DFT results

Ni6Si4Y (P-6m2, No. 187); DFT-r2SCAN; average volume per atom: 12 Å³ per atom
As2Se3 (R-3m, No. 166); r2SCAN+D4; average volume per atom: 23 Å³ per atom; vs expt.: As2Se3 (P21/c): volume 25.93 Å³/atom (diffraction)
SmRh3Ge2 (Imma); DFT-r2SCAN; average volume per atom: 17 Å³ per atom
NiRh14 (P4_2/mnm, No. 136); DFT-r2SCAN; average volume per atom: 14 Å³ per atom
Sc3AsTe2 (R-3m); r2SCAN+rVV10; average volume per atom: 23 Å³ per atom
Ag2HgSI2 (Cmc21); HSE06+D3; average volume per atom: 30 Å³ per atom; vs expt.: volume 30.60 Å³/atom (diffraction)
Al2CaTe4 (P4/nbm, No. 125); HSEsol; average volume per atom: 30 Å³ per atom
tetragonal garnet CaGeO3; DFT-r2SCAN; average volume per atom: 12 Å³ per atom; vs expt.: CaGeO3 (Pnma): volume 10.32 Å³/atom (diffraction)
CdO5Sr4 (I4/m, No. 87); DFT-r2SCAN; average volume per atom: 16 Å³ per atom
Na2Se3Sn (P2_1/c, No. 14); HSE06+D3; average volume per atom: 25 Å³ per atom
CuInO3SSr2 (P4/nmm, No. 129); DFT-r2SCAN; average volume per atom: 16 Å³ per atom
KPN2 (I-42d); r2SCAN+rVV10; average volume per atom: 12 Å³ per atom
Au7Pd5 (C2/m, No. 12); r2SCAN+rVV10; average volume per atom: 16 Å³ per atom
SrSc2O4 (Pnma); DFT-PBEsol; average volume per atom: 12 Å³ per atom
IrNi3Zr4 (Pmm2, No. 25); DFT-r2SCAN; average volume per atom: 17 Å³ per atom
YCu4Al8 (I4/mmm); DFT-r2SCAN; average volume per atom: 15 Å³ per atom